First-principles data

According to DFT (r2SCAN), monoclinic Y9Co8Ga2Al5 [Pm, No. 6] has a shear modulus of elasticity of 40 GPa and a Young's modulus E of 101 GPa. At the DFT (r2SCAN) level, ScAl31N32 [P-43m] shows a theoretical band gap of 3.93 eV. According to DFT (r2SCAN), NaTa4Ni20Cu4Te4 [P4/mmm] has a D_calc of 9.12 g cm⁻³, a formation energy ΔE_cp relative to the most competing phases of 10 meV/atom, a cohesive energy per atom of 4.81 eV/atom and a D(E_F) of 0.29 per eV per atom. According to r2SCAN+U+rVV10, triclinic FeVO4 [P-1] has a volume per atom of 12.8 A^3/atom. Experimentally, FeVO4 (P-1) has a volume of 12.85 Å³/atom (diffraction). At the DFT (r2SCAN) level, tetragonal NaMn4Ge2 [P4/nmm, No. 129] shows a largest atom-resolved magnetic moment of 3.63 Bohr magnetons, a μ_0M_s of 0.00 T, a magnitude of the spin polarisation P at the Fermi energy of 3 % and an E(lowest non-FM order) − E(FM) of -140 meV per magnetic atom. According to HSEsol, monoclinic LiBa24Sb6I29 [Cm, No. 8] has a net magnetic moment μ of 0.00 μB/atom. According to DFT (r2SCAN), NaSiNS [Pca21] has a bulk modulus K of 75 GPa. According to DFT (r2SCAN), Sc3PdCu [P4/nmm] has a net magnetic moment μ of 0.06 μB/atom. At the the study of a defect (r2SCAN, against HSE06's band edges) level, phosphorus on the sulfur site in orthorhombic Mg2BeS3 [Cmc2_1, No. 36] shows a ΔE_f of the defect at midgap under optimal growth conditions for its formation of 1.11 eV. At the DFT (r2SCAN) level, orthorhombic NiCd [Cmcm, No. 63] shows a bulk modulus K of 118 GPa. At the DFT (r2SCAN) level, the (111) face of tetragonal Ag4SiO4 [P4_2/n, No. 86] shows a surface energy per unit area of 0.59 J/m^2. At the the study of a defect (r2SCAN, against HSE06's band edges) level, a hydrogen interstitial in monoclinic Ag2Al2TeS3 [C2, No. 5] shows a ΔE_f of the defect at midgap under optimal growth conditions for its formation of 1.56 eV. At the DFT (r2SCAN) level, HfGeO4 [I41/amd] shows an ε_∞ (r2SCAN) of 4.00. According to r2SCAN+U, orthorhombic V3(BO3)2 [Pnnm, No. 58] has a net magnetic moment μ of 0.00 μB/atom. At the r2SCAN+rVV10 level, orthorhombic Ba3GaSb3 [Cmce, No. 64] shows a D_calc of 5.25 g cm⁻³, a formation energy ΔE_cp relative to the most competing phases of -30 meV/atom and a cohesive energy per atom of 3.71 eV/atom. When Ba3GaSb3 (orthorhombic, Pnma) is measured, the density is 5.28 g/cm³ (calculated from X-ray cell). According to DFT (r2SCAN), orthorhombic CsCuS4 [P2_12_12_1, No. 19] has a D_calc of 3.36 g cm⁻³, a formation energy ΔE_cp relative to the most competing phases of 1 meV/atom and a cohesive energy per atom of 3.26 eV/atom. According to DFT (r2SCAN), tetragonal Hf2Pd5Au [P4/mmm, No. 123] has a net magnetic moment μ of 0.00 μB/atom. According to r2SCAN+rVV10, triclinic Si2O(PO4)2 [P1, No. 1] has a D_calc of 2.68 g cm⁻³, a formation energy ΔE_cp relative to the most competing phases of 7 meV/atom and a cohesive energy per atom of 5.93 eV/atom. According to DFT (r2SCAN), tetragonal TcGe2 [I4/mmm, No. 139] has a D_calc of 9.15 g cm⁻³, a formation energy ΔE_cp relative to the most competing phases of 217 meV/atom, a cohesive energy per atom of 4.65 eV/atom and a D(E_F) of 0.62 per eV per atom. At the r2SCAN+U level, Li2FeAlO4 [Pc] shows a Young's modulus E of 126 GPa. At the r2SCAN+rVV10 level, the (310) surface of ZrNbTe8 [P4/mcc] (remark: perhaps lowered by a distortion) shows a surface energy per unit area of 0.40 J/m^2. At the DFT (r2SCAN) level, the (001) face of monoclinic Co3Ni2Pd [C2/m, No. 12] shows a surface energy per unit area of 1.61 J/m^2. According to r2SCAN+rVV10, trigonal BaAc2GeSe2 [P-3m1, No. 164] has a D_calc of 6.63 g cm⁻³, a formation energy ΔE_cp relative to the most competing phases of 17 meV/atom and a cohesive energy per atom of 5.10 eV/atom. According to r2SCAN+U, triclinic LiMg4AlV4O10 [P-1, No. 2] has a bulk modulus K of 171 GPa. At the DFT (r2SCAN) level, triclinic Zr6SiBr8Cl4 [P-1, No. 2] shows a shear modulus of elasticity of 16 GPa and a Young's modulus E of 40 GPa. According to DFT (r2SCAN), the (001) face of monoclinic La2AlRhO6 [P2_1/c, No. 14] has a surface energy per unit area of 1.53 J/m^2. According to r2SCAN+rVV10, monoclinic TiSnWO7 [P2_1/c, No. 14] has a D_calc of 6.77 g cm⁻³ and a cohesive energy per atom of 6.15 eV/atom. At the DFT (r2SCAN) level, rhombohedral Ho3Tl4 [R-3, No. 148] shows an average energy of a set of vacancies of 0.45 eV. According to r2SCAN+rVV10, orthorhombic Ba2HfTe4 [Pbam, No. 55] has a bulk modulus K of 35 GPa. At the DFT (r2SCAN) level, the (11-24) surface of LaP [P63/mmc] shows an ionization potential (IP) of 3.69 eV. According to DFT (r2SCAN), Ca3BiBO3 [P63/mmc] has a volume per atom of 18.8 A^3/atom. At the DFT (r2SCAN) level, BaV2TeO8 [P21/c] shows a D_calc of 4.55 g cm⁻³, a formation energy ΔE_cp relative to the most competing phases of 3 meV/atom and a cohesive energy per atom of 5.43 eV/atom.